First-principles data

Pd2B (space group Pnnm) (-1% uniaxial strain along [001]) was studied in MN15-L, where its calculated bandgap equals 0.0 eV.
Y₃Al (space group Pm-3m, No. 221) was studied in DFT (PBEsol), where its bulk modulus equals 53 GPa.
Within HSE06 hybrid DFT, CaMgIn₂I₆ (space group Pm, No. 6) is found to have a calculated bandgap of 3.0 eV.
RuPtCuAl₃ (space group Amm2, No. 38) was studied in PET-MAD-S 1.6 (machine-learned potential), where its bulk modulus equals 149 GPa.
W2ZrTiN4 (space group P3m1) was studied in r2SCAN meta-GGA, where its formation energy from the elements equals -0.9 eV per atom.
TiWB (space group Cmcm) was studied in DFT (PBEsol), where its volume per atom equals 12 Å^3/atom.
defect stannite ZnIn2Se4 (space group I-42m) was studied in WC, where its volume per atom equals 26 Å^3/atom. In experiments on ZnIn2Se4 (I-4), the volume is 26.60 Å³/atom (diffraction).
In3Ga2AlN6 (space group Pmm2) was studied in r2SCAN meta-GGA (remark: without LO-TO splitting), where its maximum zone-center phonon frequency (no LO-TO splitting) equals 709 cm-1.
SrCa₂PbSe₄ (space group P2/m, No. 10) was studied in DFT (PBEsol), where its S-wave velocity of the polycrystalline material equals 2.393 km/s and its elastic-constant Debye temperature TD equals 262.8 K.
Within DFT (PBEsol), NbGe₂ (niobium digermanide) (space group Fddd, No. 70) is found to have an elastic-constant Debye temperature TD of 441.8 K.
Within rVV10, WO₂ (tungsten dioxide) (space group C2/c, No. 15) (remark: doubtful) is found to have a b-axis lattice constant of 5.737 angstrom.
Within HSEsol, HfTi₅C₆ (space group P-3m1, No. 164) is found to have an electronic density of states near the Fermi level (within about 0.4 eV) of 0.105 states/eV per atom.
AlW₄ (space group I4/m, No. 87) was studied in DFT (PBEsol), where its volume per atom equals 15 Å^3/atom.
Ti₂Se (space group P6₃/mmc, No. 194) was studied in r2SCAN meta-GGA (remark: without LO-TO splitting), where its maximum zone-center phonon frequency (no LO-TO splitting) equals 334 cm-1.
Within DFT (PBEsol), Ga₅P₃Sb₂ (space group R3m, No. 160) is found to have a frequency of the lowest Γ-point optical mode (negative values denote imaginary frequencies) of 35.82 cm-1.
wurtzite BAs (space group P63mc) was studied in r2SCAN meta-GGA (remark: without LO-TO splitting), where its maximum zone-center phonon frequency (no LO-TO splitting) equals 710 cm-1. Experimentally, BAs (zinc blende, F-43m) has a highest zone-centre phonon of 697.7 cm⁻¹ (single crystal, Raman spectroscopy).